RbClF<sub>2</sub> in C2/m; GGA-PBEsol; ρ: 2.663 g/cm³; ⟨d<sub>NN</sub>⟩: 2.101 Å; cell length b: 4.562 Å; interaxial angle β in the conventional cell: 103.8 °; ⟨d⟩ from the Rb site to its 6 NNs: 2.831 Å
Pb<sub>6</sub>Se<sub>5</sub> in C2/m; r²SCAN; ρ: 8.092 g/cm³; ⟨d<sub>NN</sub>⟩: 3.044 Å; unit cell dimension a: 7.413 Å; cell length b: 12.85 Å; unit cell dimension c: 7.479 Å; interaxial angle β in the conventional cell: 109.3 °
NiCu8 in I4/mmm; r²SCAN; ρ: 9.264 g/cm³; ⟨d<sub>NN</sub>⟩: 2.505 Å; unit cell dimension a: 7.553 Å; unit cell dimension c: 3.564 Å; ⟨d⟩ from the Cu site to its 12 NNs: 2.519 Å
Li<sub>4</sub>Zr<sub>2</sub>Se<sub>3</sub>S<sub>3</sub> in Cm; GGA-PBEsol; ρ: 3.660 g/cm³; ⟨d<sub>NN</sub>⟩: 2.442 Å; unit cell dimension a: 19.75 Å; cell length b: 3.772 Å; unit cell dimension c: 6.651 Å; ⟨d⟩ from the Li site to its 7 NNs: 2.867 Å
LaRu<sub>2</sub>GeP in I4mm; r²SCAN; ρ: 8.235 g/cm³; ⟨d<sub>NN</sub>⟩: 2.531 Å; unit cell dimension a: 4.178 Å; unit cell dimension c: 10.27 Å; ⟨d⟩ from the La site to its 22 NNs: 3.493 Å
delafossite AgAlO2 in R-3m; r²SCAN; ρ: 6.292 g/cm³; ⟨d<sub>NN</sub>⟩: 1.966 Å; unit cell dimension a: 2.880 Å; unit cell dimension c: 18.39 Å; shortest interatomic distance involving Ag: 2.111 Å [experiment: a = 2.887, c = 18.316 Å (3-layer polytype, powder XRD)]
GaBiCl<sub>6</sub> in P312; HSE06+D3; ρ: 3.555 g/cm³; ⟨d<sub>NN</sub>⟩: 2.422 Å; unit cell dimension a: 6.571 Å; unit cell dimension c: 6.138 Å; ⟨d⟩ from the Ga site to its 6 NNs: 2.381 Å
Ti<sub>2</sub>Ru in P-3m1; r²SCAN; ρ: 7.160 g/cm³; ⟨d<sub>NN</sub>⟩: 2.683 Å; unit cell dimension a: 4.403 Å; unit cell dimension c: 5.437 Å; ⟨d⟩ from the Ti site to its 14 NNs: 2.884 Å
Cs<sub>2</sub>LiTlCl<sub>6</sub> in Fm-3m, +1.5% biaxial strain in the (001) plane; r²SCAN; ρ: 3.962 g/cm³; ⟨d<sub>NN</sub>⟩: 2.805 Å; minimum first-shell distance around Li: 2.536 Å; longest Li bond length in the first coordination shell: 2.688 Å; perpendicular strain ε<sub>⊥</sub> along the (001) normal: -1.355 %
AgNi<sub>2</sub>Cu<sub>3</sub> in P6/mmm; r²SCAN; ρ: 8.932 g/cm³; ⟨d<sub>NN</sub>⟩: 2.438 Å; unit cell dimension a: 4.697 Å; unit cell dimension c: 4.048 Å; ⟨d⟩ from the Ag site to its 6 NNs: 2.712 Å
Mg<sub>2</sub>Cu<sub>3</sub>S<sub>4</sub>Te in R3m; r²SCAN; ρ: 3.928 g/cm³; ⟨d<sub>NN</sub>⟩: 2.340 Å; unit cell dimension a: 3.839 Å; unit cell dimension c: 49.19 Å; ⟨d⟩ from the Cu site to its 4 NNs: 2.300 Å
SrLaCu<sub>4</sub>Si<sub>4</sub> in Cmmm; GGA-PBEsol; ρ: 5.888 g/cm³; ⟨d<sub>NN</sub>⟩: 2.557 Å; unit cell dimension a: 5.815 Å; cell length b: 9.861 Å; unit cell dimension c: 5.833 Å; average nearest-neighbor distance around Sr (CN = 16): 3.185 Å
YIn4GaN6 in C2/m; HSE06; ρ: 7.856 g/cm³; ⟨d<sub>NN</sub>⟩: 2.254 Å; unit cell dimension a: 16.93 Å; cell length b: 3.271 Å; unit cell dimension c: 5.675 Å; interaxial angle β in the conventional cell: 109.3 °
Cr<sub>2</sub>Ni in Fd-3m; GGA-PBEsol; ρ: 7.981 g/cm³; ⟨d<sub>NN</sub>⟩: 2.419 Å; unit cell dimension a: 6.470 Å; ⟨d⟩ from the Ni site to its 16 NNs: 2.712 Å
Ti<sub>6</sub>ZnSi in Pm-3; r²SCAN; ρ: 5.023 g/cm³; ⟨d<sub>NN</sub>⟩: 2.576 Å; unit cell dimension a: 5.011 Å; ⟨d⟩ from the Si site to its 12 NNs: 2.802 Å
MnFeO<sub>3</sub> in R3; GGA-PBEsol; ρ: 5.567 g/cm³; ⟨d<sub>NN</sub>⟩: 1.921 Å; unit cell dimension a: 4.929 Å; unit cell dimension c: 13.50 Å; ⟨d⟩ from the Mn site to its 6 NNs: 1.955 Å [experiment: MnFeO3 (bixbyite, Ia-3): density = 4.945 g/cm³]
SbAsTe3 in Cm; r²SCAN+D3(BJ); ρ: 6.135 g/cm³; ⟨d<sub>NN</sub>⟩: 2.806 Å; unit cell dimension a: 14.82 Å; cell length b: 4.137 Å; unit cell dimension c: 10.28 Å; interaxial angle β in the conventional cell: 95.28 °
Na<sub>2</sub>ZnSiTe<sub>4</sub> in I-4; r²SCAN; ρ: 4.106 g/cm³; ⟨d<sub>NN</sub>⟩: 2.691 Å; unit cell dimension a: 7.161 Å; unit cell dimension c: 10.25 Å; ⟨d⟩ from the Te site to its 2 NNs: 2.580 Å
Eu<sub>2</sub>Au<sub>4</sub>ZnGaIn<sub>2</sub> in C222; GGA-PBEsol; ρ: 11.09 g/cm³; ⟨d<sub>NN</sub>⟩: 2.818 Å; unit cell dimension a: 5.933 Å; cell length b: 12.33 Å; unit cell dimension c: 5.964 Å; ⟨d⟩ from the Eu site to its 16 NNs: 3.498 Å
Mg<sub>3</sub>PdGa<sub>2</sub>Al<sub>3</sub> in P-62m; r²SCAN; ρ: 4.160 g/cm³; ⟨d<sub>NN</sub>⟩: 2.648 Å
CoB in P-6m2; r²SCAN; ρ: 7.076 g/cm³; ⟨d<sub>NN</sub>⟩: 2.021 Å; unit cell dimension a: 2.748 Å; unit cell dimension c: 2.503 Å; ⟨d⟩ from the Co site to its 6 NNs: 2.021 Å [experiment: CoB (Pnma): density = 7.25 g/cm³ (291 K)]
SrO<sub>2</sub> in Pa-3; r²SCAN; ρ: 4.169 g/cm³; ⟨d<sub>NN</sub>⟩: 1.837 Å; unit cell dimension a: 5.755 Å; ⟨d⟩ from the Sr site to its 6 NNs: 2.521 Å [experiment: SrO2 (tetragonal, I4/mmm): density = 4.7 g/cm³]
BaPdBi<sub>2</sub> in Cmcm; GGA-PBEsol; ρ: 9.147 g/cm³; ⟨d<sub>NN</sub>⟩: 2.957 Å; unit cell dimension a: 4.978 Å; cell length b: 19.02 Å; unit cell dimension c: 5.074 Å; average distance from the Bi site to the atoms in its nearest-neighbour shell: 2.852 Å
Ag<sub>4</sub>SiGeS<sub>6</sub> in Cm; r²SCAN; ρ: 4.623 g/cm³; ⟨d<sub>NN</sub>⟩: 2.284 Å; unit cell dimension a: 7.106 Å; cell length b: 11.62 Å; unit cell dimension c: 7.109 Å; interaxial angle β in the conventional cell: 117.5 °